First-principles data

* PbGe [P3m1]: DFT (PBEsol) mean atomic volume 26 A^3/atom
* GeBi2S2Te2 [I-4m2]: DFT (PBEsol) mean atomic volume 27 A^3/atom
* RuCo4Si10 [C2/m], ε_[010] = +0.75%, uniaxial: PET-OMat-S (machine-learned potential) mean atomic volume 13 A^3/atom
* LiLaBi2 [P4/nmm], ε_[110] = +1.5%, uniaxial: DFT (PBE) mean atomic volume 29 A^3/atom
* GdScTe2 [R-3m]: DFT (PBEsol) mean atomic volume 27 A^3/atom
* CdZn3Se4 [Amm2]: Stillinger-Weber (force field) mean atomic volume 24 A^3/atom
* TiCoRu3Si10 [R3m]: PET-OMat-S (machine-learned potential) mean atomic volume 15 A^3/atom
* InGaTe2 [P6_3mc]: DFT-LDA mean atomic volume 31 A^3/atom
* zincite (zinc(II) oxide): PET-MAD-S 1.6 (machine-learned potential) mean atomic volume 12 A^3/atom; vs expt.: volume = 11.90 Å³/atom (293 K, diffraction)
* cubic cerium dioxide, (001)-plane biaxial strain: -1%: DFT (PBEsol) mean atomic volume 13 A^3/atom; vs expt.: unstrained CeO2 (Fm-3m): volume = 13.18 Å³/atom (298 K, diffraction)
* ZnIn6SiN8 [Pm]: DFT (PBEsol) mean atomic volume 14 A^3/atom
* BaS2 (barium disulfide) [C2/c], (001)-plane biaxial strain: +2%: WC mean atomic volume 29 A^3/atom; vs expt.: unstrained BaS2 (C2/c): volume = 29.04 Å³/atom (diffraction)
* GeSi2C2Sn [Imm2]: DFT (PBEsol) mean atomic volume 15 A^3/atom
* Zn4ZrSb2As2 [P4/mmm]: r2SCAN+SOC mean atomic volume 23 A^3/atom
* CoNi2WO6 [R3], 6 GPa: PET-OMat-S (machine-learned potential) mean atomic volume 10 A^3/atom
* coloradoite (mercuric telluride): r2SCAN+D3(BJ) mean atomic volume 35 A^3/atom; vs expt.: volume = 33.70 Å³/atom (diffraction)